1. ZnZr<sub>2</sub>La [No. 123]: r²SCAN volume 23.2 A^3/atom
2. BaSi<sub>2</sub> [No. 212], +1.5% strain along [001], no Poisson relaxation: TASK computed direct gap E<sub>g</sub>,dir 0.463 eV; vs expt.: BaSi2 (Pnma): smallest direct gap 1.39 eV (film, 500 nm, 295 K, direct absorption edge from photocurrent spectrum)
3. wolframite-type ScTaO4 [P2/c]: HSE06 computed band gap E<sub>g</sub> 5.83 eV
4. SnAgPd<sub>2</sub> [No. 225]: r²SCAN a-axis lattice constant 6.442 angstrom, crystallographic density D<sub>x</sub> 10.91 g cm⁻³, average nearest-neighbor distance 2.790 angstrom
5. AlB<sub>4</sub>N<sub>5</sub> [No. 82], (001) plane strained biaxially by +3%: HSE06+BSE refractive index at 589 nm including excitonic effects 2.151
6. Ga2Al2PBi3 [Amm2]: GGA-PBEsol θ<sub>D</sub>^el 206.7 K
7. SnMgNa<sub>2</sub>Se<sub>4</sub> [No. 82]: HISS computed band gap E<sub>g</sub> 3.11 eV
8. NiIr<sub>2</sub> [No. 164], under uniaxial strain of +2% in the [11-20] direction: LDA volume 12.9 A^3/atom
9. Al<sub>2</sub>CuBa<sub>2</sub> [No. 166]: OFR2 electronic density of states near the Fermi level (within about 0.2 eV) 0.881 states/eV per atom
10. InGaSTe [P-3m1], -0.5% biaxial strain in the (0001) plane: BEEF-vdW minimum optical phonon frequency ω<sub>min</sub> at the Γ point (imaginary modes negative) 17.08 cm^-1
11. W<sub>3</sub>Nb [No. 71]: r²SCAN computed band gap E<sub>g</sub> 0.00 eV
12. RbLiTl2BrCl3 [Pm]: r²SCAN avg. NN distance at the Li site (6 neighbors) 3.055 angstrom